Computed values

PBE0@PBE gives the ordered Ga₀.₅Al₁.₅O₃ (112̄0) surface (R3̄, no. 148) (9.7 Å film) a calculated energy band gap of 5.7 eV. Experiment gives Ga0.5Al1.5O3 (alloy, R-3c) a band gap of 7.88 eV (film, XPS energy-loss onset). DFT-PBEsol gives the Sc₂GeHfO₇ (010) surface (Cm, no. 8) (8.8 Å film) a calculated energy band gap of 4.0 eV. HSEsol predicts that Ba₃NP (Pm3̄m, no. 221) has a calculated energy band gap of 0.7 eV. DFT-PBEsol gives the (100) facet of titanium cobalt silicide TiCoSi (Pnma, no. 62) (12.1 Å film) a calculated energy band gap of 0.0 eV. PBE0@PBE predicts that the CuPt-ordered GaP₀.₅As₀.₅ (112̄0) surface (R3m, no. 160) (7.8 Å film) has a calculated energy band gap of 2.4 eV. As measured, bulk GaP0.5As0.5 (alloy, F-43m) has a band gap of 2.0 eV (300 K). DFT-PBEsol gives the (010) facet of magnesium iron fluoride MgFeF₄ (Cmmm, no. 65) (3.4 Å film) a calculated energy band gap of 0.0 eV. PBEsol+D3 predicts that an atomically thin sheet of HgSbSe₂S has a calculated energy band gap of 0.8 eV. DFT-PBE gives BiSbSe₃ (Cc, no. 9) a calculated energy band gap of 0.3 eV. DFT-PBE gives wurtzite CuCl a calculated energy band gap of 0.5 eV. When CuCl (γ) is measured, the band gap is 3.4 eV (direct). B3LYP gives SiO₂ (P6₂22, no. 180) a calculated energy band gap of 7.6 eV. In the lab, SiO2 (amorphous, fused silica) shows a band gap of 9.0 eV (298 K). DFT-PBE gives Sn₂Ge₂Te₃Se (Cm, no. 8) a calculated energy band gap of 0.3 eV. DFT-PBE predicts that the ordered Si₀.₅Sn₀.₅ (101̄1) surface (R3̄m, no. 166) (3.6 Å film, hydrogen-capped) has a calculated energy band gap of 1.6 eV. HSE06@PBE gives the wurtzite CdS (101̄0) surface (P6₃mc, no. 186) (14.3 Å film) a calculated energy band gap of 2.3 eV. As measured, bulk CdS (greenockite, P63mc) has a band gap of 2.4 eV. HSE06@PBE gives B₂NP (R3m, no. 160) a calculated energy band gap of 1.0 eV. DFT-PBE gives the (010) surface of PdNiSi2 (Pmc21) (5.8 Å film) a calculated energy band gap of 0.0 eV. HSE06@PBE gives the (100) surface of rutile GeO2 (P42/mnm) (8.9 Å film) a calculated energy band gap of 4.0 eV. In the lab, bulk GeO2 (rutile, P42/mnm) shows a band gap of 4.68 eV.